{"compound": "orthorhombic palladium disulfide", "system": "neutral antisite sulfur on the palladium sublattice, simulation box of 24 atoms", "method": "DFT-LDA", "density of states within about 0.4 eV of the Fermi level [states/eV per atom]": 0.199}
{"compound": "K4ZnAs2", "space_group": "R-3m", "method": "GGA-PBE", "density [g/cm³]": 2.350, "mean distance to the nearest neighbour [Å]": 2.940, "lattice constant a [Å]": 5.789, "lattice constant c [Å]": 27.14, "mean distance from As to its nearest neighbour [Å]": 2.320, "expt.": "a = 5.753, c = 26.866 Å (293 K, diffraction)"}
{"compound": "Sb₂Ge₃O₉", "system": "nanosheet", "method": "HSE06@PBE", "ionization potential [eV]": 7.35}
{"compound": "CoNiSi", "space_group": "Pmn21", "system": "(100) surface, 3.7 Å film", "method": "r²SCAN", "work function [eV]": 4.73}
{"compound": "orthorhombic germanium selenide", "method": "DFT-LDA", "theoretical smallest direct gap [eV]": 0.752, "expt.": "smallest direct gap = 1.21 eV (orthorhombic layered, 300 K, photoreflectance)"}
{"compound": "orthorhombic Ti₂PbSrO₆", "space_group": "Pmm2, no. 25", "method": "DFT-LDA", "theoretical widest gap near the Fermi level [eV]": 1.978, "theoretical gap between filled and empty levels [eV]": 1.978, "expt.": "Pb0.5Sr0.5TiO3 (alloy): optical gap = 3.55 eV (film)"}
{"compound": "SrCaH4", "space_group": "Pmc21", "method": "GGA-PBEsol", "hole mass (harmonic mean over directions) [m_e]": 2.825, "shear modulus (Hill average) [GPa]": 29.98, "Young's modulus (Hill average) [GPa]": 73.73, "Poisson's ratio (Hill average)": 0.230, "longitudinal speed of sound in a polycrystal [km/s]": 5.480}
{"compound": "monoclinic Al₃GaB₂As₅P", "space_group": "Cm, no. 8", "method": "GGA-PBE", "remark": "doubtful: the gap is so narrow that the bands may be inverted", "hole mass (harmonic mean over directions) [m_e]": 0.227}
{"compound": "Cd2SSe", "space_group": "R3m", "system": "(11-20) surface, 4.2 Å film", "method": "GGA-PBEsol", "mean distance to the nearest neighbour [Å]": 2.484, "distance between the film's outermost nuclei [Å]": 2.716, "shortest distance between two atoms [Å]": 2.450}
{"compound": "monoclinic MgCaH₄", "space_group": "P2₁/m, no. 11", "system": "(001) surface, 12.0 Å thick", "method": "MACE-MPA-0 (machine-learned potential)", "surface energy [J/m²]": 0.22}
{"compound": "monoclinic ordered Zn₀.₅Cd₀.₅S₀.₅Se₀.₅", "space_group": "Pm, no. 6", "method": "Stillinger-Weber (force field)", "volume [Å³ per atom]": 23.7}
{"compound": "orthorhombic Te₆O₁₁Br₂", "space_group": "Cmcm, no. 63", "system": "substitutional aluminum on the tellurium site (3-fold site), 1 of 12 replaced", "method": "rev-vdW-DF2", "remark": "doubtful: the moment doesn't fit the electron count, so bands are partly filled on this k-mesh", "net spin moment of the cell [μB]": 0.600, "largest spin moment on one atom [μB]": 0.064}
{"compound": "Al3PAsSb", "space_group": "Cm", "system": "neutral Al vacancy (next to 1 As, 1 P and 2 Sb), 54-atom cell", "method": "RPBE+D3", "remark": "doubtful: the moment doesn't fit the electron count, so bands are partly filled on this k-mesh", "theoretical widest gap near the Fermi level [eV]": 0.319, "theoretical gap between filled and empty levels [eV]": 0.000}
{"compound": "Al₃Ru₂", "system": "film with its surfaces parallel to the (001) planes, approximately 7 Å thick, with Co on the outermost Al sites", "method": "GGA-PBEsol", "net magnetic moment [μB per atom]": 1.07}
{"compound": "Sn₂Ni₃Cu", "system": "film with its surfaces parallel to the (001) planes, thickness ≈ 13 Å, indexed as {001} in the underlying tetragonal cell, In substituted for the outermost Sn", "method": "GGA-PBE", "density of states within about 0.2 eV of the Fermi level [states/eV per atom]": 0.677}
{"compound": "orthorhombic palladium monosilicide", "system": "(100) surface, 11.2 Å thick", "method": "PET-OMAD-S (machine-learned potential)", "surface energy [J/m²]": 1.67}
{"compound": "trigonal In₃PAs₂", "space_group": "P3m1, no. 156", "system": "(112̄0) surface, 6.4 Å thick", "method": "GGA-PBE", "ionization potential [eV]": 4.93}
{"compound": "α-silicon nitride", "system": "neutral missing nitrogen atom (site 3 of 4), simulation box of 28 atoms", "method": "GGA-PBE", "remark": "doubtful", "net spin moment of the cell [μB]": 0.499, "largest spin moment on one atom [μB]": 0.091}
{"compound": "trigonal Ge₃C", "space_group": "P3m1, no. 156", "system": "neutral missing carbon atom, 36-site supercell, μ_Ge at the Ge-rich limit", "method": "GGA-PBE", "formation energy [eV]": -0.70}
{"compound": "monoclinic BiSbTe₃", "space_group": "P2₁/m, no. 11", "system": "nanosheet, N = 2 layers", "method": "PBE+D3(BJ)", "ionization potential [eV]": 4.81}
{"compound": "rhombohedral Al₄Cu₂Ni", "space_group": "R3m, no. 160", "system": "(112̄0) surface, 6.9 Å thick", "method": "GGA-PBE", "surface energy [J/m²]": 1.17}
{"compound": "K5NaAu2O2", "space_group": "I4/mmm", "method": "MACE-MPA-0 (machine-learned potential)", "remark": "doubtful: the cell and its end members may not have kept one structure", "energy of mixing from K3AuO and Na3AuO in the Pm-3m structure [meV/atom]": -3.279}
{"compound": "HfNb2Zr3C3N3", "space_group": "P31m", "system": "(10-10) surface, 9.5 Å film", "method": "GGA-PBE", "density of states within about 0.2 eV of the Fermi level [states/eV per atom]": 0.464}
{"compound": "tetragonal SnZrBa₂O₆", "space_group": "P4/mmm, no. 123", "system": "substitutional phosphorus on the oxygen site (next to 2 Zr), 1 of 24 replaced", "method": "GGA-PBEsol", "net spin moment of the cell [μB]": 1, "largest spin moment on one atom [μB]": 0.302}
{"compound": "InGaPSb", "space_group": "Pmc21", "method": "PET-MAD-S 1.6+D3(BJ) (machine-learned potential)", "volume [Å³ per atom]": 26.6}
{"compound": "rhombohedral ordered Mg₀.₅Cd₀.₅S₀.₅Te₀.₅", "space_group": "R3m, no. 160", "system": "(112̄0) surface, 4.3 Å thick", "method": "HSE", "theoretical smallest direct gap [eV]": 3.475}
{"compound": "trigonal MoSSe", "space_group": "P3̄m1, no. 164", "system": "nanosheet, N = 4 layers", "method": "revPBE", "theoretical band gap [eV]": 0.71, "expt.": "MoSSe (P3m1): band gap = 1.96 eV (film, 1 layer, 13 K, scanning tunnelling spectroscopy)"}
{"compound": "trigonal ordered In₀.₅Ga₀.₅N", "space_group": "P3m1, no. 156", "system": "(112̄0) surface, 8.5 Å thick", "method": "GGA-PBE", "mean distance to the nearest neighbour [Å]": 1.979, "distance between the film's outermost nuclei [Å]": 7.138, "shortest distance between two atoms [Å]": 1.866}
{"compound": "tetragonal Tl₆Sb₅Bi", "space_group": "P4̄m2, no. 115", "system": "substitutional lead on the thallium site (site 2 of 3), 1 of 12 replaced", "method": "r²SCAN", "density of states within about 0.4 eV of the Fermi level [states/eV per atom]": 0.205}
{"compound": "trigonal GeBiSb₃Te₇", "space_group": "P3m1, no. 156", "system": "neutral antisite bismuth on the tellurium sublattice (site 6 of 7), 36-atom supercell, referenced to the pure elements", "method": "DFT-LDA", "remark": "doubtful: it includes the strain energy of another functional's geometry", "formation energy [eV]": 1.09}
{"compound": "triclinic ordered Si₁.₇₅Ge₁.₂₅N₄", "space_group": "P1, no. 1", "system": "substitutional antimony on the germanium site (site 1 of 5), 1 of 5 replaced", "method": "GGA-PBEsol", "remark": "doubtful", "substitution energy [eV]": 3.64}
{"compound": "θ-tantalum nitride", "space_group": "P6̄m2, no. 187", "system": "(112̄0) surface, 5.9 Å thick", "method": "PW91", "work function [eV]": 4.41, "expt.": "TaN (phase not stated): work function = 4.3 eV (film, approximate, gate metal)"}